Calculated properties

Calculations on BaSr3Cd4Bi4S2 [Amm2] (at 3 GPa) with r2SCAN yield a lattice constant a of 7.064 Å, a lattice constant b of 7.067 Å, a lattice constant c of 16.92 Å, a density of 6.879 g/cm³, a mean distance to the nearest neighbour of 2.835 Å and a shortest distance from Sr to its first shell of neighbours of 2.804 Å.

With r2SCAN, we obtain for V2CoGa [Immm] a lattice constant a of 3.002 Å, a lattice constant b of 3.928 Å, a lattice constant c of 8.369 Å, a density of 7.758 g/cm³, a mean distance to the nearest neighbour of 2.475 Å and a shortest distance from Ga to its first shell of neighbours of 2.472 Å.

Calculations on C2N4O4S3 [C2/c] (at 3 GPa) with HSE06+D3 yield a lattice constant a of 13.27 Å, a lattice constant b of 8.087 Å, a lattice constant c of 8.006 Å, a density of 2.309 g/cm³, a mean distance to the nearest neighbour of 1.368 Å and a shortest distance from O to its first shell of neighbours of 1.218 Å. Experiment gives C2N4O4S3 (C2/c) b = 8.436 Å (single crystal, 293 K, single-crystal X-ray diffraction, on the paper's own axes).

Calculations on TaVPt4Ni2 [C222] with r2SCAN yield a lattice constant a of 5.354 Å, a lattice constant b of 7.852 Å, a lattice constant c of 5.356 Å, a density of 16.66 g/cm³ and a mean distance to the nearest neighbour of 2.660 Å.

Calculations on Mg2Cd5STe6 [Cm] with HSE06 yield a lattice constant a of 32.53 Å, a lattice constant b of 4.554 Å, a lattice constant c of 6.395 Å, a density of 5.034 g/cm³, a mean distance to the nearest neighbour of 2.727 Å and a β of the conventional cell of 101.2 °.

With HSE06, we obtain for Ca3SiO [Pnma] (+0.5% biaxial strain in the (010) plane) a lattice constant a of 6.688 Å, a lattice constant b of 9.401 Å, a lattice constant c of 6.707 Å, a density of 2.588 g/cm³, a mean distance to the nearest neighbour of 2.517 Å and a shortest distance from O to its first shell of neighbours of 2.364 Å. When Ca3SiO (Pnma) is measured, a = 6.666, b = 9.426, c = 6.676 Å (diffraction, on the paper's own axes).

Calculations on ZrNi2In5 [I4/mmm] with r2SCAN yield a lattice constant a of 4.342 Å, a lattice constant c of 15.90 Å, a density of 8.673 g/cm³, a mean distance to the nearest neighbour of 2.734 Å, a shortest distance from In to its first shell of neighbours of 2.622 Å and a longest distance from In to its first shell of neighbours of 3.216 Å.

With PBEsol, we obtain for CaEu2Al6Ge6 [P-31m] (-1.5% biaxial strain in the (0001) plane) a lattice constant a of 7.160 Å, a lattice constant c of 7.055 Å, a density of 4.993 g/cm³, a mean distance to the nearest neighbour of 2.610 Å, a shortest distance from Al to its first shell of neighbours of 2.511 Å and a longest distance from Al to its first shell of neighbours of 2.617 Å.

Calculations on HfTi2Te6 [P-31m] (-1.2% biaxial strain in the (0001) plane) with r2SCAN+D3(BJ) yield a lattice constant a of 6.588 Å, a lattice constant c of 6.651 Å, a density of 6.906 g/cm³, a mean distance to the nearest neighbour of 2.780 Å, a shortest distance from Hf to its first shell of neighbours of 2.836 Å and a longest distance from Hf to its first shell of neighbours of 2.836 Å.

Calculations on YCu2Sn2 [P4/nmm] (+1% biaxial strain in the (001) plane) with r2SCAN yield a lattice constant a of 4.385 Å, a lattice constant c of 10.63 Å, a density of 7.369 g/cm³, a mean distance to the nearest neighbour of 2.697 Å, a shortest distance from Sn to its first shell of neighbours of 2.483 Å and a longest distance from Sn to its first shell of neighbours of 2.638 Å.

Calculations on TaNiPt [C2/m] (+1% biaxial strain in the (001) plane) with r2SCAN yield a lattice constant a of 4.742 Å, a lattice constant b of 8.324 Å, a lattice constant c of 9.079 Å, a density of 16.12 g/cm³, a mean distance to the nearest neighbour of 2.578 Å and a shortest distance from Ta to its first shell of neighbours of 2.501 Å.

With r2SCAN, we obtain for C15 ZrCr2 a lattice constant a of 7.093 Å, a density of 7.268 g/cm³, a mean distance to the nearest neighbour of 2.652 Å, a shortest distance from Zr to its first shell of neighbours of 2.941 Å and a longest distance from Zr to its first shell of neighbours of 3.071 Å. In experiments on ZrCr2 (Fd-3m), a = 7.198 Å (C15, baked, X-ray diffraction). In experiments on ZrCr2 (phase not stated), the density is 6.8 g/cm³.

With r2SCAN, we obtain for Y6Si2PTe3 [C2/m] (+3% biaxial strain in the (001) plane) a lattice constant a of 19.18 Å, a lattice constant b of 4.327 Å, a lattice constant c of 8.436 Å, a density of 4.953 g/cm³, a mean distance to the nearest neighbour of 2.955 Å and a shortest distance from Si to its first shell of neighbours of 2.875 Å.

With r2SCAN, we obtain for Hf5Sb [Cmmm] (at 0.5 GPa) a lattice constant a of 4.331 Å, a lattice constant b of 14.04 Å, a lattice constant c of 4.275 Å, a density of 12.96 g/cm³, a mean distance to the nearest neighbour of 3.043 Å and a mean distance from the Hf site to its 12 nearest neighbours of 3.130 Å.

Calculations on Hf2Ti3CN4 [I4mm] (-1% biaxial strain in the (110) plane) with PBEsol yield a lattice constant a of 3.074 Å, a lattice constant c of 21.62 Å, a density of 9.243 g/cm³, a mean distance to the nearest neighbour of 2.093 Å, a shortest distance from C to its first shell of neighbours of 2.073 Å and a longest distance from C to its first shell of neighbours of 2.189 Å.

Calculations on Sn2Ge2SeTe3 [Pm] (+1.6% uniaxial strain along [010]) with r2SCAN+rVV10 yield a lattice constant a of 4.618 Å, a lattice constant b of 4.261 Å, a lattice constant c of 11.88 Å, a density of 5.997 g/cm³, a mean distance to the nearest neighbour of 2.730 Å and a shortest distance from Ge to its first shell of neighbours of 2.508 Å.

With r2SCAN, we obtain for CuRh5Al9 [R3] (at 3 GPa) a lattice constant a of 7.143 Å, a lattice constant c of 15.21 Å, a density of 6.088 g/cm³, a mean distance to the nearest neighbour of 2.479 Å, a shortest distance from Cu to its first shell of neighbours of 2.512 Å and a longest distance from Cu to its first shell of neighbours of 2.784 Å.

With r2SCAN+D3(BJ), we obtain for C2H2N2S2 [Pbca] a lattice constant a of 8.036 Å, a lattice constant b of 13.04 Å, a lattice constant c of 8.579 Å, a density of 1.746 g/cm³, a mean distance to the nearest neighbour of 1.284 Å and a shortest distance from H to its first shell of neighbours of 1.039 Å. As measured, it has a = 8.249, b = 13.075, c = 8.623 Å (296 K, diffraction, on the paper's own axes).

Calculations on Ag2GeSTe2 [Cmc21] (+1.6% uniaxial strain along [100]) with r2SCAN yield a lattice constant a of 13.40 Å, a lattice constant b of 7.342 Å, a lattice constant c of 6.830 Å, a density of 5.688 g/cm³, a mean distance to the nearest neighbour of 2.473 Å and a shortest distance from Ag to its first shell of neighbours of 2.548 Å.

With r2SCAN, we obtain for Ir6LiAl5 [Cmmm] (+1.5% uniaxial strain along [001]) a lattice constant a of 4.188 Å, a lattice constant b of 12.56 Å, a lattice constant c of 6.057 Å, a density of 13.51 g/cm³, a mean distance to the nearest neighbour of 2.565 Å and a shortest distance from Li to its first shell of neighbours of 2.590 Å.

With r2SCAN, we obtain for ordered TiP0.5Sb0.5 [P6_3/mmc] a lattice constant a of 3.641 Å, a lattice constant c of 12.55 Å, a density of 5.725 g/cm³ and a mean distance to the nearest neighbour of 2.544 Å.

With HSE06+D3, we obtain for Sb2Se2Te [R-3m] a lattice constant a of 4.090 Å, a lattice constant c of 29.69 Å, a density of 6.128 g/cm³, a mean distance to the nearest neighbour of 2.856 Å, a shortest distance from Te to its first shell of neighbours of 3.127 Å and a longest distance from Te to its first shell of neighbours of 3.127 Å. In the lab, it shows a = 4.105 Å (tetradymite type).

Calculations on YSc3Pd8Cu4 [Immm] with r2SCAN yield a lattice constant a of 5.802 Å, a lattice constant b of 7.433 Å, a lattice constant c of 11.62 Å, a density of 8.811 g/cm³, a mean distance to the nearest neighbour of 2.731 Å and a shortest distance from Cu to its first shell of neighbours of 2.707 Å.

Calculations on SbP5 [Cm] (-1.5% biaxial strain in the (001) plane) with r2SCAN+D3(BJ) yield a lattice constant a of 12.94 Å, a lattice constant b of 3.434 Å, a lattice constant c of 5.627 Å, a density of 3.819 g/cm³, a mean distance to the nearest neighbour of 2.285 Å and a shortest distance from Sb to its first shell of neighbours of 2.518 Å.